DFT results

When Na2O2 (P-62m) is measured, the formation enthalpy is -510.9 kJ/mol (298 K). r2SCAN predicts that Na2O2 (sodium oxide) [P-62m] has a heat of formation of -1.20 eV/atom.
Boltzmann equation in PET-MAD, on a structure that the potential relaxed and DFT didn't predicts that Rb2Cd5O6 [P2/c] (temperature: 300) has a directionally averaged lattice contribution to the thermal conductivity at room temperature (MLFF + BTE) of 1.13 W m⁻¹ K⁻¹, a highest principal lattice thermal conductivity at room temperature from the Peierls–Boltzmann equation with a machine-learned force field of 1.28 W m⁻¹ K⁻¹, a κL along the lowest-κ direction at room temperature (MLIP, BTE) of 1.04 W m⁻¹ K⁻¹, an anisotropy factor κ_lat(max)/κ_lat(min) at room temperature from the BTE with MLIP force constants of 1.22, a mean phonon thermal conductivity κph at room temperature for isotopically pure material (Boltzmann transport, machine-learned force field) of 1.13 W m⁻¹ K⁻¹ and an average phonon linewidth as a percentage of frequency at room temperature from a BTE calculation with a machine learning potential (MLP) of 4.2 %.
r2SCAN+D4 gives Si4OCl4 [P2/m] a net magnetic moment μ of 0.00 μB per atom.
r2SCAN predicts that KCaBO3 [C2/m] has a volume per atom of 13.4 A^3/atom.
r2SCAN gives ScCuZnGa [F-43m] a volume per atom of 15.2 A^3/atom.
r2SCAN gives LiMgAu2 intermetallic [Fm-3m] a volume per atom of 16.3 A^3/atom.
Experiment gives RuO2 (P42/mnm) a volume of 10.45 Å³/atom (diffraction). r2SCAN predicts that RuO2 [Pa-3] has a volume per atom of 9.5 A^3/atom.
evGW0 gives TlYSe2 (thallium yttrium selenide) [R-3m] a calculated VBM–CBM gap of 2.23 eV.